ordered Sc0.5In0.5N (space group P4/mmm) was studied in PET-OMAD-S (machine-learned potential), where its volume equals 11.9 Å³ per atom.

Within PET-OMat-S+D3(BJ) (machine-learned potential), TiSnSi8C10 (space group R3m) is found to have a volume of 11.1 Å³ per atom.

hcp Mg (space group P63/mmc) was studied in MACE-MPA-0 (machine-learned potential), where its volume equals 22.8 Å³ per atom. Experimentally, it has a volume of 23.24 Å³/atom (diffraction).

2H-SiC (space group P63mc) was studied in PBEsol, where its volume equals 10.4 Å³ per atom. As measured, it has a volume of 10.34 Å³/atom (diffraction).

zinc blende AlP (space group F-43m) was studied in PBEsol, where its volume equals 20.5 Å³ per atom.

rhombohedral GeSe (space group R3m) was studied in PBEsol, where its volume equals 21.8 Å³ per atom. Experiment gives GeSe (Pnma) a volume of 22.57 Å³/atom (diffraction).

BiSb5Ni6 (space group R32) was studied in PBEsol, where its volume equals 17.2 Å³ per atom.

NiAs-type SnCu was studied in PBE, where its volume equals 19.3 Å³ per atom. When SnCu (P63/mmc) is measured, the volume is 19.33 Å³/atom (diffraction).

Within PBE, rock-salt PbSe (space group Fm-3m) is found to have a volume of 30.0 Å³ per atom. As measured, it has a volume of 28.67 Å³/atom (298 K, diffraction).

Within PBE, ordered In0.5Al0.5P0.5Sb0.5 (space group R3m) is found to have a volume of 28.0 Å³ per atom.

Within PBEsol, AuLiTe4 (gold lithium telluride) (space group P2/c) is found to have a volume of 27.4 Å³ per atom.

Within MACE-MPA-0 (machine-learned potential), Na2ZnSiO4 (space group Pc) is found to have a volume of 13.1 Å³ per atom. In the lab, Na2ZnSiO4 (Pc) shows a volume of 12.51 Å³/atom (diffraction).

diamond-cubic Ge was studied in PBE, where its volume equals 23.9 Å³ per atom. When it is measured, the volume is 22.64 Å³/atom (298 K, diffraction).

Within PET-OMat-S (machine-learned potential), B4 MgS is found to have a volume of 23.1 Å³ per atom. Experiment gives MgS (Fm-3m) a volume of 17.61 Å³/atom (diffraction).

Within PBE+D3(BJ), ordered SnS1.75Se0.25 (space group P3m1) is found to have a volume of 22.8 Å³ per atom.

Within PET-OMat-S (machine-learned potential), HfZr2N3 (hafnium zirconium nitride) (space group Immm) is found to have a volume of 12.0 Å³ per atom.

Within LDA, CsW2O6 (space group Fd-3m) is found to have a volume of 15.1 Å³ per atom.

TiMoSi4 (titanium molybdenum silicide) (space group F222) was studied in PET-OMAD-S (machine-learned potential), where its volume equals 13.5 Å³ per atom.

IrRu2Fe6Ni3 (space group Cmmm) was studied in SevenNet-l3i5 (machine-learned potential), where its volume equals 12.2 Å³ per atom.

Within MACE-MPA-0 (machine-learned potential), intermetallic KIn3 (space group Fm-3m) is found to have a volume of 30.0 Å³ per atom.

Cu4TiS4 (copper titanium sulfide) (space group I-42m) was studied in PET-MAD-S 1.6 (machine-learned potential), where its volume equals 17.2 Å³ per atom.

Within PBE, intermetallic TaFe3 (space group Fm-3m) is found to have a volume of 12.8 Å³ per atom.

Within MACE-MPA-0 (machine-learned potential), CdInAlO4 (cadmium indium aluminum oxide) (space group R3m) is found to have a volume of 12.7 Å³ per atom.

Si2GeO6 (space group C2) was studied in PBEsol, where its volume equals 13.1 Å³ per atom.